Compound, Symmetry, Case, Method, Remark, Result, measured
Mg2NdNi9, R-3m, -, PBE, -, a 4.878 Å; unit cell dimension c 23.63 Å, "a = 4.896, c = 23.842 Å"
D019 V3Sn, P63/mmc, -, PET-OMat-S (machine-learned potential), -, V/N 15.7 Å3/atom, volume 15.99 Å³/atom (diffraction)
ordered W0.5Mo0.5O3, P4mm, -, LDA, -, V/N 13.6 Å3/atom, -
Ba2SrO3, P-3m1, external pressure of 2 GPa, PBE, without LO-TO splitting, highest optical phonon frequency at Γ 404 cm^-1, -
Zr2CSn MAX phase, P63/mmc, -, WC+SOC, -, DOS within ~0.2 eV of E_F 0.404 states/eV per atom, -
HfMoO5, I4mm, -, LAK, -, theoretical E_gap 1.42 eV, -
TaRu2Al, P4/mmm, -, r2SCAN, -, formation energy per atom -0.75 eV/atom, -
Ge4PbC3, P3m1, -, PET-OMAD-S (machine-learned potential), without LO-TO splitting, highest optical phonon frequency at Γ 814 cm^-1, -
InGaN2, Cm, -, PET-OMAD-S (machine-learned potential), -, V/N 13.3 Å3/atom, -
TlInSeTe, Ima2, -, PBE, -, hole effective mass (harmonic mean over directions) 0.334 m_0, -
WCrO6, P4cc, -, r2SCAN, -, formation energy per atom -1.82 eV/atom, -
Bi2SSeTe, R3m, R3m order with 50% unlike pairs, LDA, doubtful: the gap is so narrow that the bands may be crossed or inverted, theoretical E_gap 0.12 eV, -
1T-HfSe2, -, -, PET-MAD-S 1.6+D3(BJ) (machine-learned potential), -, single-crystal elastic constant C44 14.57 GPa, -
ScAl3O6, P-3m1, external pressure of 8 GPa, HSE06, -, theoretical minimum direct band gap 6.188 eV, -
Au3TaS2Te2, Cmm2, -0.8% equibiaxial strain in (010), MACE-MPA-0 (machine-learned potential), -, V/N 28.2 Å3/atom, -
GaB3N2As2, Pmm2, on the lattice of GaB3N2P2, rVV10, -, ⟨d_NN⟩ 1.608 Å; avg. 1NN shell distance (As site) 1.922 Å, -
Cr3GaB4, Pmmm, +3.6% biaxial strain in the (001) plane, LDA, -, DOS within ~0.2 eV of E_F 0.605 states/eV per atom, -
GeSi3O8, P2/m, -, PBEsol, -, V/N 8.2 Å3/atom, -
CsBiSeTe, Pmm2, -, PBEsol, doubtful: the gap is so narrow that the bands may be crossed or inverted, theoretical minimum direct band gap 0.408 eV, -
ScBiFe2O6, R3, spin polarization neglected, r2SCAN, -, DOS within ~0.2 eV of E_F 0.710 states/eV per atom, -
Sr4ZrSn3O12, Pmmm, external pressure of 2 GPa, r2SCAN, -, m_e* 0.32 m_0, -
TaAs, I41md, +1% biaxial strain in the (001) plane, PBE, -, energy relative to the unstrained structure 3.145 meV per atom; ⟨σ_∥⟩ (tension positive) 2.980 GPa, -
Ga2O3, P3_121, -, PBEsol, without LO-TO splitting, highest optical phonon frequency at Γ 799 cm^-1, "Ga2O3 (β, C2/m): highest zone-centre phonon 763 cm⁻¹ (298 K, Ag(10), highest Raman-active mode)"
ordered Si0.5Sn0.5, Pmma, -, GFN1-xTB (tight binding), -, V/N 19.4 Å3/atom, -
ordered TiSi0.5Ge0.5, Pmmm, [010]–[001] shear strain: +1.5%, PBE+SOC, -, DOS within ~0.2 eV of E_F 0.570 states/eV per atom, -
MoNbSi4, Amm2, -, PBEsol, -, crystallographic density D_x 5.937 g cm⁻³; ⟨d_NN⟩ 2.589 Å; a 4.027 Å; unit-cell parameter b 3.280 Å; unit cell dimension c 12.76 Å; mean bond length between the Mo site and its 10 nearest neighbours 2.615 Å, -
GaTa, Cmmm, -3% uniaxial strain along [010], MACE-MPA-0 (machine-learned potential), without LO-TO splitting, highest optical phonon frequency at Γ 187 cm^-1, -
MnCo6Pt, P4/mmm, -, PBEsol, -, total magnetic moment per atom 1.19 μB per atom, -
BaBi2, P6/mmm, -, PET-MAD-S 1.6 (machine-learned potential), -, K_0 28 GPa, -
Zn4SSeTe2, P3m1, -, Stillinger-Weber (force field), -, "single-crystal elastic constant C44 27.33 GPa; Poisson's ratio (Voigt–Reuss–Hill average) 0.324; longitudinal wave speed c_L in a polycrystal 5.013 km s⁻¹; speed of sound (shear waves, polycrystal) 2.556 km s⁻¹; θ_D^el 291.9 K", -
wurtzite Si0.5Ge0.5, P6_3mc, -, MACE-MPA-0 (machine-learned potential), -, V/N 21.9 Å3/atom, -
ZrTiTa2Si2, Amm2, -, PBE, -, DOS within ~0.2 eV of E_F 0.864 states/eV per atom, -